HfSSe (C2/m), +1.5% shear deformation between [010] and [001]
functional: HSE06@PBE
calculated E_gap: 1.15 eV

Sr₃Ru₂O₇ (I4/mmm), -2.4% uniaxial strain parallel to [001]
functional: DFT (PBEsol)
lattice parameter a: 3.933 Å
lattice parameter c: 19.82 Å
mass density: 6.252 g/cm3
mean nearest-neighbour distance: 2.092 Å
shortest center-to-vertex distance in the Ru coordination polyhedron: 1.945 Å
largest Ru–ligand distance in the first coordination shell: 1.967 Å
measured: unstrained Sr3Ru2O7 (I4/mmm): a = 3.89, c = 20.552 Å (diffraction)

LuSi₂TaO₈ (I4̄m2)
functional: PBE0@PBE
calculated E_g (direct): 6.537 eV

BaSrZr₂O₆ (P4/mmm), +6.75% shear deformation between [100] and [001]
functional: GLLB-SC
remark: doubtful
harmonic average of the effective mass of holes over crystal directions: 1.567 m_e

Nb₄S₃Se₅ (P3m1), ε_biax = +1.5% in the (0001) plane
functional: PBE+D3(BJ)
lattice parameter a: 3.428 Å
lattice parameter c: 23.79 Å
mass density: 5.916 g/cm3
mean nearest-neighbour distance: 2.539 Å
shortest center-to-vertex distance in the Nb coordination polyhedron: 2.474 Å
largest Nb–ligand distance in the first coordination shell: 2.614 Å

Mn₂AuPd (Pmmm)
functional: DFT (PBE)
DOS within ~0.4 eV of E_F: 0.489 states/eV per atom
largest atomic spin magnetic moment: 3.712 μB

Sc₅In₂N₇ (C2/m), ε_biax = +0.8% in the (010) plane
functional: DFT (PBE)
calculated E_g (direct): 0.902 eV

Hg₄SSe₃ (Cm)
functional: PET-MAD-S 1.6 (machine-learned potential)
E_form: -0.24 eV/atom

CuPt-ordered InGaP₂, +3% biaxial strain in (0001), no Poisson relaxation
functional: DFT (PBEsol)
harmonic average of the effective mass of holes over crystal directions: 0.195 m_e
strain energy: 20.60 meV/atom
mean biaxial stress (tension positive): 4.604 GPa

CdS (P6₃mc)
functional: DFT (PBE)
calculated E_g (direct): 1.023 eV
measured: CdS (sphalerite, F-43m): band gap 2.42 eV (298 K)

ZrZn₃ (Pm3̄m)
functional: DFT (PBEsol)
incompressibility: 110 GPa

Ti₂SiTe₆ (C2/m)
functional: PBE+D3(BJ)
shortest center-to-vertex distance in the Ti coordination polyhedron: 2.730 Å
largest Ti–ligand distance in the first coordination shell: 2.784 Å